First-principles data

Li2CoCl4 (Cmmm) (+0.5% uniaxial strain along [010]) was studied in DFT-r2SCAN, where its largest on-site spin moment equals 2.547 μ_B. As measured, Li2CoCl4 (Cmmm) has an ordered moment of 2.19 μB (for Co, in a crystal that orders only below 7 K, at 3.5 K, by neutron diffraction, on a powder).

barium titanium oxide (BaTi$_{3}$O$_{6}$) (No. 123) was studied in DFT-PBEsol (remark: doubtful), where its largest on-site spin moment equals 1.372 μ_B.